{"compound": "SrCd₂Ga₂", "space_group": "I4/mmm, No. 139", "method": "LDA", "heat of formation [eV atom⁻¹]": -0.41}
{"compound": "Au₂AgSn", "space_group": "P6̄m2, No. 187", "method": "PBE", "heat of formation [eV atom⁻¹]": 0.08}
{"compound": "NbZrRuC", "space_group": "P6̄m2, No. 187", "method": "PBEsol", "heat of formation [eV atom⁻¹]": -0.43}
{"compound": "CsCl-type PdIn", "method": "PBE", "heat of formation [eV atom⁻¹]": -0.48, "experimental value": "formation enthalpy = -122.8 kJ/mol (powder, 320 K, liquid-tin solution calorimetry)"}
{"compound": "TaP", "space_group": "P6₃/mmc, No. 194", "method": "PBEsol", "heat of formation [eV atom⁻¹]": -0.95}
{"compound": "PtCuAl3", "space_group": "P3m1", "method": "PW91", "heat of formation [eV atom⁻¹]": -0.61}
{"compound": "Mg₄RhAu₃", "space_group": "Im3̄m, No. 229", "method": "LDA", "heat of formation [eV atom⁻¹]": -0.61}
{"compound": "rock-salt TaC", "method": "r²SCAN", "heat of formation [eV atom⁻¹]": -0.74, "experimental value": "formation enthalpy = -35 kcal/mol (298 K)"}
{"compound": "Nb6InSn", "space_group": "Pm-3", "method": "AM05", "remark": "doubtful: it includes the strain energy of another functional's geometry", "heat of formation [eV atom⁻¹]": -0.11}
{"compound": "HfTi3C4", "space_group": "Pm-3m", "method": "PET-OMAD-S (machine-learned potential)", "heat of formation [eV atom⁻¹]": -0.89}
{"compound": "CsInSe2", "space_group": "I4/mcm", "method": "PET-OMAD-S (machine-learned potential)", "heat of formation [eV atom⁻¹]": -0.90}
{"compound": "cubic NbC", "method": "PBEsol", "heat of formation [eV atom⁻¹]": -0.64, "experimental value": "formation enthalpy = -138.1 kJ/mol (cubic, 298 K)"}
{"compound": "Ni3N", "space_group": "P6322", "method": "r²SCAN", "heat of formation [eV atom⁻¹]": 0.03}
{"compound": "In3BN4", "space_group": "R-3m", "method": "PET-OMat-S (machine-learned potential)", "heat of formation [eV atom⁻¹]": 0.69}
{"compound": "ZrTaGe₂", "space_group": "R3̄m, No. 166", "method": "r²SCAN", "heat of formation [eV atom⁻¹]": -0.42}
{"compound": "Al₂NbRu₃", "space_group": "P4/mmm, No. 123", "method": "vdW-DF-cx", "remark": "doubtful: it includes the strain energy of another functional's geometry", "heat of formation [eV atom⁻¹]": -0.57}